Simulation summary

crystal & symmetry & system & experiment & method & remark & result \\
\hline
Li4YVO6 & C2 & - & - & GGA-PBEsol & - & formation energy per atom -2.53 eV/atom \\
TiBiSc2O6 & R32 & - & - & PW91 & - & formation energy per atom -2.72 eV/atom \\
cuprite cuprous oxide & - & biaxially strained by +1.5% in the (001) plane & unstrained Cu2O (Pn-3m): band gap 2.1 eV (298 K) & PBE0 & - & calculated E_g 2.78 eV \\
SSeW & - & nanosheet, biaxially strained in plane by +0.8% & - & LAK & - & hole effective mass (harmonic mean over directions) 2.123 m0; strain-induced change in total energy 1.985 meV per atom; mean in-plane 2D stress (positive = tensile) 1.313 N/m \\
HfSSe & P3m1 & +1% biaxial strain in the (0001) plane & - & PBE+D3(BJ) & - & cell volume per atom 23.2 Å³/atom \\
stannite-type copper zinc silicon sulfide & - & - & Cu2ZnSiS4 (orthorhombic, Pmn21): density 3.94 g/cm³ & DFT-LDA & - & density 4.239 g/cc; ⟨d_NN⟩ 2.190 angstrom; lattice constant a 5.149 angstrom; cell parameter along the c axis 10.31 angstrom; average nearest-neighbor distance at the 4-coordinate S site 2.232 angstrom \\
CsCl-type MgRh & Pm-3m & - & volume 14.88 Å³/atom (diffraction) & GGA-PBE & - & cell volume per atom 15.2 Å³/atom \\
Na2ZnS2 & Ibam & - & - & DFT-LDA & - & CBM effective mass 0.23 m0 \\
Al2As3B4N3 & Amm2 & - & - & HSEsol & - & calculated minimum direct band gap 1.749 eV \\
ordered In0.125Ga0.625Al0.25P & Cm & - & - & GGA-PBEsol & - & cell volume per atom 20.8 Å³/atom \\
brookite titanium dioxide & - & - & band gap 3.2 eV (brookite, direct) & GFN1-xTB (tight binding) & - & calculated E_g 2.06 eV \\
Ge2SeTe & P4/mmm & - & - & r2SCAN meta-GGA & - & lattice constant a 4.105 angstrom; cell parameter along the c axis 5.807 angstrom; density 5.970 g/cc; ⟨d_NN⟩ 2.903 angstrom; shortest Te nearest-neighbour distance 2.903 angstrom; longest Te bond length in the first coordination shell 2.903 angstrom \\
Sn3BiSb5Te12 & - & sheet & - & PBE0@PBE & - & electron affinity χ 3.90 eV \\
PbTiO3 (lead titanate) & Amm2 & biaxially strained by -1% in the (001) plane & - & MACE-MPA-0 (machine-learned potential) & - & strain-induced change in total energy 2.438 meV per atom; average in-plane stress (tensile positive) -3.020 GPa \\
Co21Ge6In2 & Fm-3m & - & - & GGA-PBE & - & calculated lowest unoccupied minus highest occupied band energy on the Brillouin-zone sampling grid (can exceed the band gap, 0 if smaller than 0.1 eV) 0.00 eV \\
L12 FeNi3 & - & - & - & GGA-PBEsol & without LO-TO splitting & ω_max(Γ) 287 cm^-1 \\
CoFeN2 & P-4m2 & +2.4% biaxial strain in the (001) plane, other dimensions held & - & SCAN & - & DOS near E_F (about ±0.2 eV) 0.656 states/eV per atom; average v_F 3.119 10⁵ m/s \\
ordered In0.25Ga0.75Se0.75S0.25 & P3m1 & - & - & PBE+D3(BJ) & - & frequency of the lowest Γ-point optical mode (negative values denote imaginary frequencies) 18.95 cm^-1 \\
rock-salt CdTe & Fm-3m & - & - & DFT-LDA & - & DOS near E_F (about ±0.2 eV) 0.431 states/eV per atom; average v_F 6.005 10⁵ m/s \\
B2NP & P-3m1 & - & - & r2SCAN meta-GGA & - & formation energy per atom 1.27 eV/atom \\
ordered In0.5Ga0.5Se0.75Te0.25 & P3m1 & - & - & rev-vdW-DF2 & - & cell volume per atom 28.8 Å³/atom \\
rock-salt AgBr & Fm-3m & at 4 GPa & AgBr (Fm-3m) at ambient pressure: volume 24.07 Å³/atom (diffraction) & GFN1-xTB (tight binding) & - & cell volume per atom 23.6 Å³/atom \\
CO8Si3 & C2/m & at 4 GPa & - & GGA-PBE & - & cell volume per atom 7.8 Å³/atom \\
MgCl2 (magnesium chloride) & P4_2/mnm & biaxially strained by -1% in the (001) plane & - & GGA-PBEsol & - & CBM effective mass 0.36 m0 \\
hexagonal gallium phosphide & - & +2.4% shear, axes [11-20] and [0001] & GaP (P63mc): band gap 2.19 eV (nanostructure, film, 10 K, photoluminescence excitation) & HSE06@PBE & - & calculated minimum direct band gap 2.004 eV \\
FeLiPt2 & P4/mmm & same cell size and shape as FePt2Ni & - & GGA-PBE & - & magnetization M 0.91 μB per atom \\
O2SnZn & P4mm & - & - & PBE+D3(BJ) & doubtful & hole effective mass (harmonic mean over directions) 1.007 m0 \\
ordered In0.6Ga0.2Al0.2P & Imm2 & - & - & LAK & - & hole effective mass (harmonic mean over directions) 0.280 m0 \\
ordered Nb0.5Ta0.5Al3 & P4/mmm & at 16 GPa & - & r2SCAN+SOC & - & cell volume per atom 14.3 Å³/atom \\
ZB indium phosphide & - & - & band gap 1.34 eV (298 K) & PBEsol0 & - & calculated minimum direct band gap 1.983 eV \\
Fe4Ni & Fmmm & - & - & EAM (force field) & - & polycrystalline shear modulus in the Voigt-Reuss-Hill approximation 64.27 GPa; Hill-averaged Young's modulus 169.9 GPa; Hill-averaged Poisson ratio 0.322; polycrystalline longitudinal sound velocity 5.525 km/s; transverse elastic wave velocity in the polycrystal 2.831 km/s; θ_D from elastic constants 416.1 K \\
TaS2 (tantalum disulfide) & - & nanosheet, biaxially strained in plane by +4% & - & CHGNet 0.3.0 (machine-learned potential) & without LO-TO splitting & ω_max(Γ) 341 cm^-1 \\